| crystal | space group | case | measured | theory | remark | result |
|---|---|---|---|---|---|---|
| Hg3S2Se | P3m1, #156 | - | - | mBJ | - | electron effective mass 0.05 electron masses |
| monoclinic potassium hexachlorostannate | - | - | K2SnCl6 (P4/mnc): volume 27.61 Å³/atom (diffraction) | DFT (r2SCAN) | - | volume 28.3 Å³ per atom |
| Ga2PAs | P3m1, #156 | -3% (10-10) biaxial strain | GaP0.5As0.5 (alloy, F-43m): smallest direct gap 2.04 eV (polycrystal, 1e+17 carriers per cm³, 300 K, electroreflectance) | GW (G0W0@PBE) | - | computed smallest direct gap 1.242 eV |
| MnFe2CoNi8 | Pmm2, #25 | +0.8% (010) biaxial strain | - | DFT-PBE | - | lattice constant a 3.567 Å; lattice constant b 3.542 Å; lattice constant c 10.72 Å; density 8.523 g/cm³; mean distance to the nearest neighbour 2.495 Å; shortest distance from Co to its first shell of neighbours 2.472 Å |
| Pt3Pb2TeS | R3m, #160 | - | - | PET-OMAD-S (machine-learned potential) | doubtful: it relaxed to a cell whose proportions differ from the given one's by over 8% | bulk modulus 62 GPa |
| ZrMoS4 | Cm, #8 | - | - | optB88-vdW | - | formation energy -1.24 eV per atom |
| InSb | Pmmn | -2.25% uniaxial strain along [100] | unstrained InSb (cubic, F-43m): density 5.78 g/cm³ | DFT-PBE | - | lattice constant a 5.498 Å; lattice constant b 6.142 Å; lattice constant c 3.331 Å; density 6.985 g/cm³; mean distance to the nearest neighbour 3.071 Å; shortest distance from Sb to its first shell of neighbours 3.071 Å |
| AgBiSeTe | R3m, #160 | -2.4% (11-20) biaxial strain | - | revPBE+D3(BJ) | doubtful: the k-points may have missed a band edge, or a crossing of bands | electron effective mass 0.36 electron masses |
| ZrTi3O8 | C222, #21 | - | - | DFT-PBEsol | doubtful | hole mass (harmonic mean over directions) 2.377 m_e |
| WMoS2Se2 | P-6m2, #187 | - | - | PET-OMat-S+D3(BJ) (machine-learned potential) | without LO-TO splitting | highest zone-center phonon 451 cm⁻¹ |
| thortveitite-type indium germanate | C2/m, #12 | under uniaxial strain of +1.2% in the [001] direction | unstrained In2Ge2O7 (C2/m): volume 12.73 Å³/atom (300 K, diffraction) | MACE-MPA-0+D3(BJ) (machine-learned potential) | - | volume 13.3 Å³ per atom |
| EuMg2Sb2 | P-3m1 | - | - | WC | - | computed band gap 0.00 eV |